DFT results

DFT (r2SCAN) predicts that AuAsO3 (space group C2/m) (at 300 K) has a lattice thermal conductivity κL of 18 W/(m·K), a lattice thermal conductivity without isotope scattering of 18 W/(m·K), a lattice thermal conductivity including grain-boundary scattering (100 nm grains) of 10 W/(m·K), a lattice contribution to the thermal diffusivity of 7.5 mm²/s, an isochoric heat capacity Cv of 2.37 MJ/(m³ K) and a mode-heat-capacity-weighted average anharmonic linewidth as a percentage of frequency of 1.0. hybrid DFT (HSE06) predicts that TlGaSe2 (space group I4/mcm) has a high-frequency dielectric constant of 8.21, an index of refraction of 2.87, a refractive index anisotropy (Δn) of 0.172, an electronic zero-frequency reflectivity R(0) of 0.233 and an electronic polarizability of 17.4 Å³ per formula unit. Experimentally, TlGaSe2 (C2/c) has an electronic permittivity of 7.84 (in the basal plane, 300 K, Wemple-DiDomenico fit to the visible and near-infrared index) and a refractive index of 2.9 (single crystal, at 633 nm, light polarisation listed as parallel, [001] acoustic wave). DFT (r2SCAN) predicts that CaMg2BiP (space group P3m1) (remark: signs depend on the cell's orientation) has a d33 (SHG) of -39.7 pm/V, a d31 (SHG) of -17.9 pm/V and a d22 (SHG) of 16.2 pm/V. r²SCAN+U and HSE06 predicts that graftonite-type manganese(II) phosphate (space group P2_1/c) has a ν of the strongest IR band of 1018 cm-1, an intensity of the strongest infrared line of 1611 km/mol, a total infrared intensity of 8515 km/mol and a highest LO frequency of the IR-active modes of 1141 cm-1. r²SCAN + spin-orbit coupling predicts that conduction electrons in NaCuTiS3 (space group Pnma) (remark: The undoped crystal's own electrons and holes change the coefficient by 10 μV/K or more up to 10¹⁸ per cm³ at 300 K, up to 10²⁰ at 600 K and up to 10²⁰ at 900 K, and the second set's often at heavier doping and lower temperature too. Those values, of which some even have their sign reversed, hang on the gap, and on giving electrons and holes the same relaxation time. r2SCAN usually makes a gap too narrow. HSE06 gives these bands a gap of 0.96 eV) has a Seebeck coefficient at 600 K and a carrier concentration of 1e+18 cm⁻³ of 41 μV/K, a Seebeck coefficient at 600 K and a carrier concentration of 1e+19 cm⁻³ of -39 μV/K, a Seebeck coefficient at 600 K and a carrier concentration of 1e+20 cm⁻³ of -257 μV/K and a Seebeck coefficient at 600 K and a carrier concentration of 1e+21 cm⁻³ of -102 μV/K. DFT (r2SCAN) gives BaTiTeO6 (space group P-31c) (at 300 K) a phonon frequency below which 50% of the heat is carried of 58 cm-1 and a phonon frequency below which 90% of the heat is carried of 179 cm-1. DFT (r2SCAN) predicts that Li2CoGeS4 (space group Pc) (at 300 K) has a phonon frequency below which 50% of the heat is carried of 48 cm-1 and a phonon frequency below which 90% of the heat is carried of 106 cm-1. HSE06 + spin-orbit coupling predicts that TaFeP (space group Pnma) has an undoped thermopower at 300 K with ∇T along a of 4 μV/K, an undoped thermopower at 600 K with ∇T along a of 5 μV/K, an undoped thermopower at 900 K with ∇T along a of 5 μV/K, a Seebeck coefficient along b at zero doping and T = 300 K of -14 μV/K, a Seebeck coefficient along b at zero doping and T = 600 K of -25 μV/K and a Seebeck coefficient along b at zero doping and T = 900 K of -29 μV/K. HSE06 + spin-orbit coupling gives AgBiIn4S8 (space group R3m) an undoped electrical conductivity over relaxation time along the a axis at 600 K of 0.015 ×10¹⁸ per Ω m s, an undoped electrical conductivity over relaxation time along the a axis at 900 K of 0.20 ×10¹⁸ per Ω m s, an intrinsic electrical conductivity in the c direction divided by the relaxation time at 600 K of 0.019 ×10¹⁸ per Ω m s and an intrinsic electrical conductivity in the c direction divided by the relaxation time at 900 K of 0.26 ×10¹⁸ per Ω m s. DFT (r2SCAN) predicts that double perovskite barium neodymium niobate has a cell volume per atom of 16 Å3/atom. When Ba2NdNbO6 (C2/m) is measured, the volume is 15.69 Å³/atom (diffraction). r²SCAN + spin-orbit coupling predicts that holes in U2SiO8·2H2O (space group Fddd) has a (S²σ/τ)_max at T = 300 K of 4.8 ×10¹⁰ W/(m K² s), a (S²σ/τ)_max at T = 600 K of 8.2 ×10¹⁰ W/(m K² s) and a (S²σ/τ)_max at T = 900 K of 8.8 ×10¹⁰ W/(m K² s). r²SCAN+rVV10 gives ZnAlSbTe (space group R3m) (at 300 K) a phonon frequency below which 50% of the heat is carried of 44 cm-1 and a phonon frequency below which 90% of the heat is carried of 84 cm-1.